| crystal | space group | system | method | remark | highest phonon wavenumber at q = 0 (without LO–TO splitting) [cm-1] | measured |
|---|---|---|---|---|---|---|
| Ag3CuSe2 | R32 | - | SevenNet-l3i5 (machine-learned potential) | without LO-TO splitting | 257 | - |
| tetragonal Ag3Pt4 | I4/mmm, No. 139 | - | DFT (PBEsol) | without LO-TO splitting | 186 | - |
| tetragonal CrTa7 | I4/mmm, No. 139 | - | MACE-MPA-0 (machine-learned potential) | without LO-TO splitting | 181 | - |
| orthorhombic SnVO4 | Pmn2_1, No. 31 | - | DFT (PBEsol) | without LO-TO splitting | 724 | - |
| TiMnFePt | F-43m | - | MACE-MPA-0 (machine-learned potential) | without LO-TO splitting | 226 | - |
| orthorhombic Al6Ti5 | Cmmm, No. 65 | - | MACE-MPA-0 (machine-learned potential) | without LO-TO splitting | 426 | - |
| CaNb2O6 | C2/m | - | DFT (PBEsol) | without LO-TO splitting | 850 | CaNb2O6 (Pbcn): highest zone-centre phonon = 904 cm⁻¹ (powder, FT-Raman at room temperature) |
| rhombohedral Co3AsO8 | R-3m, No. 166 | - | PET-OMat-S (machine-learned potential) | without LO-TO splitting | 647 | - |
| hexagonal Bi2Ga2Ca | P6_3/mmc, No. 194 | - | HSE06 hybrid DFT | without LO-TO splitting | 247 | - |
| trigonal Co4WTa | P-3m1, No. 164 | - | PET-OMat-S (machine-learned potential) | without LO-TO splitting | 378 | - |
| tetragonal InHf8 | I4/mmm, No. 139 | - | MACE-MPA-0 (machine-learned potential) | without LO-TO splitting | 125 | - |
| tetragonal NiPtCo2Si2 | P-4m2, No. 115 | - | DFT (PBEsol) | without LO-TO splitting | 433 | - |
| dhcp aluminum | P6_3/mmc, No. 194 | ε_biax = +1.5% in the (0001) plane | DFT-LDA | without LO-TO splitting | 326 | - |
| rhombohedral Hg4ZnMg2Te7 | R3m, No. 160 | - | PET-MAD-S 1.6 (machine-learned potential) | without LO-TO splitting | 273 | - |
| trigonal Zn2CaO3 | P3m1, No. 156 | P = 12 GPa | DFT (PBEsol) | without LO-TO splitting | 648 | - |
| FePdP | P4/nmm | - | PET-OMat-S (machine-learned potential) | without LO-TO splitting | 418 | - |
| rhombohedral VTlF6 | R-3, No. 148 | - | SevenNet-0 (machine-learned potential) | doubtful: it relaxed to a cell whose proportions differ from the given one's by over 8%; without LO-TO splitting | 567 | - |
| tetragonal AgTbLa2 | I4/mmm, No. 139 | - | MACE-MPA-0 (machine-learned potential) | without LO-TO splitting | 94 | - |
| monoclinic C12H12S4 | P2_1/c, No. 14 | P = 2 GPa | MACE-MPA-0+D3(BJ) (machine-learned potential) | without LO-TO splitting | 3020 | - |
| monoclinic AlScLa2O6 | C2/m, No. 12 | - | DFT (PBEsol) | without LO-TO splitting | 717 | - |
| rhombohedral InNa3Cl6 | R-3, No. 148 | - | DFT (PBEsol) | without LO-TO splitting | 274 | - |
| monoclinic C10H4F3NO2S | P2_1/c, No. 14 | P = 8 GPa | r2SCAN+D3(BJ) | without LO-TO splitting | 3376 | - |
| trigonal Ta2Ca3NaO9 | P-3m1, No. 164 | - | DFT (PBEsol) | without LO-TO splitting | 882 | - |
| hexagonal ZrMgSe2 | P6_3/mmc, No. 194 | - | SOGGA11 | without LO-TO splitting | 352 | - |